When a (110)-oriented surface of chromium silicide (CrSi2) (I4/mmm, No. 139) (10.9 Å film) is calculated with GGA-PBE (remark: doubtful), the average nearest-neighbour interatomic distance is 2.441 Å, the slab thickness between the outermost nuclei is 8.781 Å and the minimum interatomic distance is 2.402 Å.
When the neutral selenium vacancy (next to 1 Mg and 3 Zn) in magnesium zinc selenide (MgZnSe2) (P3m1, No. 156) (36-atom cell) is calculated with GGA-PBEsol, the calculated largest gap near EF is 1.382 eV and the calculated energy of the lowest unoccupied state relative to the highest occupied state is 1.382 eV.
We ran GGA-PBE on a (110) film of KF (about 11 Å thick, with Ag for the outermost K) and found that its electron affinity is 4.28 eV.
When a (001)-oriented surface of Ni-Al compound NiAl (Pmmn, No. 59) (10.2 Å film) is calculated with GGA-PBE, the work function φ is 3.83 eV. Experimentally, NiAl (CsCl structure (B2), Pm-3m) has a work function of 4.81 eV ((110) face, photoemission low-energy cutoff).
When a (100)-oriented surface of CaPbB4C4 (I422, No. 97) (10.8 Å film) is calculated with GGA-PBE, the average nearest-neighbour interatomic distance is 1.738 Å, the slab thickness between the outermost nuclei is 9.649 Å and the minimum interatomic distance is 1.433 Å.
We ran AM05 on BaSrZrSnO6 (F-43m) (remark: doubtful: the cell and its end members may not have kept one structure) and found that its formation energy referenced to the Fm-3m phases of Ba2ZrSnO6 and Sr2ZrSnO6 is 3.610 meV per atom.
We ran GGA-PBEsol on an antimony substitutional on silicon in samarium manganese silicide (SmMn2Si2) (I4/mmm, No. 139) (1 in 10) and found that its ΔE_sub is 0.75 eV.
When the (11-20) surface of YAl2Si2 (P-3m1) (10.4 Å film) is calculated with r2SCAN+SOC (remark: doubtful: it includes the strain energy of another functional's geometry), the surface energy is 1.15 J/m2.
When a (100)-oriented surface of TeO3 (Pnma, No. 62) (13.2 Å film) is calculated with GGA-PBE, the electron affinity is 8.51 eV.
We ran optB88-vdW on Cd3Sb2P4 (P-43m) and found that its density of electronic states g(E) within roughly 0.4 eV on either side of the Fermi level is 0.235 states/eV per atom and its highest Gamma-point phonon wavenumber of the calculated cell is 256.6 cm^-1.
We ran HSE03 on the (11-20) surface of PbCdSSe (R3m) (4.1 Å film) and found that its E_vac − E_VBM is 5.50 eV.
When TiS3 (P21/m) is calculated with PET-OMAD-S (machine-learned potential) (remark: doubtful: it includes the strain energy of another functional's geometry), the E_f is -1.08 eV per atom.
When neutral antisite selenium on the tin sublattice (site 4 of 4) in Sn4GeSeTe4 (Cm, No. 8) (30-atom cell, from the pure elements) is calculated with r²SCAN (remark: doubtful: it includes the strain energy of another functional's geometry), the formation enthalpy is 1.18 eV.
We ran mBJ on neutral antisite scandium on the antimony sublattice in half-Heusler ScPtSb (24-atom cell) and found that its total magnetic moment per cell is 2 μB and its maximum atom-resolved spin moment is 0.270 μB.
When potassium platinum oxide (K3PtO2) (P42/mnm, No. 136) is calculated with GGA-PBE, the a is 6.272 Å, the cell length c is 7.131 Å, the ρ_calc is 4.077 g/cm³, the average nearest-neighbour interatomic distance is 2.339 Å and the minimum interatomic distance is 1.942 Å.
We ran GLLB-SC on a (11-20)-oriented surface of cesium platinum carbide (Cs2PtC2) (P-3m1, No. 164) (11.5 Å film) and found that its calculated minimum direct energy gap is 2.567 eV.
We ran GGA-PBE on the neutral germanium vacancy (site 1 of 2) in SnGe2Si3N8 (Pm, No. 6) (28-atom cell) and found that its mean outward relaxation of the nearest neighbours around the defect is -0.080 Å and its largest host-atom relaxation distance is 0.205 Å.
When Ga substituting for Sn in InSnO3Br (Pmmm) (1 in 4) is calculated with GGA-PBEsol, the ΔE_sub is 1.65 eV.
We ran r2SCAN+D3(BJ) on Hf2ZrS2Se4 (Cm) and found that its volume per atom is 24.4 Å^3/atom.
We ran GFN1-xTB (tight binding) on Sn3SiGe4 (P-43m) and found that its Voigt–Reuss–Hill shear modulus is 23.77 GPa, its aggregate Young's modulus Y (VRH) is 63.92 GPa, its formation energy referenced to the F-43m phases of SiGe and SnGe is -22.82 meV per atom, its Poisson's ratio νH in the Hill approximation is 0.344, its theoretical Vickers hardness (Hv, empirical model) is 3.590 GPa and its polycrystalline longitudinal sound velocity is 4.369 km/s.
When a neutral Ge vacancy (site 2 of 2) in BaSrRh4Ge4 (C2/m) (30-atom cell) is calculated with WC, the density of electronic states g(E) within roughly 0.4 eV on either side of the Fermi level is 0.376 states/eV per atom.
When a (100)-oriented surface of barium titanium manganese antimonide (Ba2TiMnSb4) (I-4m2, No. 119) (8.9 Å film) is calculated with GGA-PBE (remark: doubtful), the work function φ is 3.77 eV.
When the neutral nitrogen vacancy (next to 3 Si) in Zr3Si3N8 (R3, No. 146) (28-atom cell, from the pure elements) is calculated with PET-OMat-S (machine-learned potential), the formation enthalpy is 4.00 eV.
When a gallium substitutional on silicon (site 2 of 4) in SnSi4C5 (R3m, No. 160) (1 in 12) is calculated with GGA-PBE (remark: doubtful), the average distance from the dopant site to its 4 nearest neighbors is 2.072 Å.